First-principles data

Fe$_{2}$Ta$_{2}$Te$_{5}$Se in Pm, #6; rVV10; E$_{form}$: -0.2 eV atom⁻¹
ilmenite-type MgSiO$_{3}$, -1.5% [1$\bar{1}$00] uniaxial strain; PET-MAD-S 1.6 (machine-learned potential); average volume per atom: 9 Å^3/atom [lab value: unstrained MgSiO3 (R-3): volume = 8.75 Å³/atom (diffraction)]
Sn5S2Se2Te in R3m; PBEsol; K$_{0}$: 55 GPa
AuF$_{2}$ in Cmce, #64; rVV10; average volume per atom: 16 Å^3/atom